Benchmark for V2Te2O9 (Fdd2)

### Volume
| source | value | notes |
|---|---|---|
| measured | 13.21 Å³/atom | diffraction |
| GGA-PBE | 14.08 Å³/atom | calculated |
| PET-OMat-S (machine-learned potential) | 14.03 Å³/atom | calculated |
| GGA-PBEsol | 12.82 Å³/atom | calculated |
| r²SCAN | 13.32 Å³/atom | calculated |
| HSE | 13.71 Å³/atom | calculated |
| r2SCAN+rVV10 | 12.87 Å³/atom | calculated |
| PBE+U | 14.08 Å³/atom | calculated |
| MACE-MPA-0 (machine-learned potential) | 13.94 Å³/atom | calculated |
| PET-MAD-S 1.6 (machine-learned potential) | 13.26 Å³/atom | calculated |

### Band gap
| source | value | notes |
|---|---|---|
| measured | 2.0 eV | optical gap, roughly, from the cutoff near 620 nm, at an unstated temperature, by optical transmission, on a single crystal |
| GGA-PBEsol | 2.09 eV | calculated |
| HSE | 3.59 eV | calculated |
| DD-r2SCANH with spin-orbit coupling | 4.13 eV | calculated |
| r²SCAN | 2.52 eV | calculated |
| GGA-PBE | 2.12 eV | calculated |
| r2SCAN+rVV10 | 2.45 eV | calculated |